DFT results

[SevenNet-l3i5 (machine-learned potential)] CeCu2SiGe (space group I4mm): cell volume per atom = 16.9 Å3/atom
[DFT (PBEsol)] La2MnCoSiGe (space group Pm), 2/2 superlattice: cell volume per atom = 19.7 Å3/atom
[DFT (PBEsol)] rock-salt CaTe: cell volume per atom = 31.2 Å3/atom [observed: volume = 31.93 Å³/atom (diffraction)]
[revPBE] Ba2F2BrCl (space group P4mm), 1/1 superlattice: cell volume per atom = 26.6 Å3/atom
[DFT (PBE)] CuPt-ordered InGaSb2 (space group R3m): cell volume per atom = 33.3 Å3/atom
[PET-OMat-S (machine-learned potential)] TaNbN2 (space group Pmma): cell volume per atom = 10.8 Å3/atom
[PET-MAD-S 1.6 (machine-learned potential)] PdPtCd4Zn2 (space group Pmm2), 1/1 superlattice: cell volume per atom = 17.3 Å3/atom
[SevenNet-l3i5 (machine-learned potential)] ordered Na0.5Li0.5Ti2O3 (space group P-3m1), 2/2 superlattice: cell volume per atom = 9.9 Å3/atom
[MACE-MPA-0 (machine-learned potential)] Mn2Fe2Pt2CoNi (space group Pc), 2/2 superlattice: cell volume per atom = 13.0 Å3/atom
[rigid-ion Morse (force field)] ordered SrZr0.5Ti0.5O3 (space group P4/mmm), 1/1 superlattice: cell volume per atom = 13.3 Å3/atom
[Stillinger-Weber (force field)] ordered Cd0.75Zn0.25S0.5Se0.5 (space group Pm): cell volume per atom = 24.9 Å3/atom
[DFT (PBEsol)] ordered Hg0.5Zn0.5S0.5Se0.5 (space group P3m1): cell volume per atom = 23.9 Å3/atom
[DFT (PBE)] FeCoPt2Pd2Ni2 (space group Pmmm), 2/2 superlattice: cell volume per atom = 13.5 Å3/atom
[MACE-MPA-0 (machine-learned potential)] TaNbCN (space group P3m1), 2/2 superlattice: cell volume per atom = 11.3 Å3/atom
[DFT (PBEsol)] HfSnGeSiO8 (space group P2), 2/2 superlattice: cell volume per atom = 10.0 Å3/atom
[PET-OMAD-S (machine-learned potential)] ZrSnS3Te (space group P2), 2 + 2 superlattice: cell volume per atom = 30.5 Å3/atom